First-principles data

beta-GaS (space group P6_3/mmc), +1.6% (0001) biaxial strain by PBE+D3 => calculated Eg (direct) 1.239 eV; vs measured: unstrained GaS (P63/mmc): smallest direct gap = 2.79 eV (powder, diffuse reflectance)
K2SeBr6 (space group Fm-3m) by HSE06@PBE => calculated Eg (direct) 2.856 eV
InGaS2 (space group R3m) by r2SCAN+D3(BJ) => calculated Eg (direct) 1.466 eV
InGaSe2, two-dimensional crystal, in the InGaS2 lattice by PBEsol => calculated Eg (direct) 1.707 eV
K2SnCl6 (space group Fm-3m), external pressure of 1 GPa by HSE06 => calculated Eg (direct) 3.642 eV
Ga3B2N5 (space group I-4m2) by PBE0 => calculated Eg (direct) 5.053 eV
YAl3O6 (space group C2/m), -3.6% (001) biaxial strain by vdW-DF-cx => calculated Eg (direct) 4.920 eV
TiSn2Si3O12 (space group P2), +2% biaxial strain in the (100) plane by PBE0+D3(BJ) => calculated Eg (direct) 6.080 eV
Hf2ZrSnO8 (space group P1), +1.6% [001] uniaxial strain by r2SCAN => calculated Eg (direct) 4.324 eV
GaAl2As3 (space group P3m1), +2.4% biaxial strain in the (0001) plane, other dimensions held by r2SCAN => calculated Eg (direct) 1.126 eV
Ba2SnTiO6 (space group P4/mmm), external pressure of 8 GPa by PBE => calculated Eg (direct) 2.978 eV
CdZnBr4 (space group P2/m) by PBE => calculated Eg (direct) 2.965 eV
WMo3O12 (space group Pm) by r2SCAN+rVV10 => calculated Eg (direct) 2.605 eV
InGa2P2As (space group Imm2), +1.2% [100] uniaxial strain by HSE06@PBE => calculated Eg (direct) 1.517 eV
In3GaSe4 (space group I-42m) by LAK => calculated Eg (direct) 0.430 eV
alpha-PbO2 (space group Pbcn) by HSE06 => calculated Eg (direct) 0.155 eV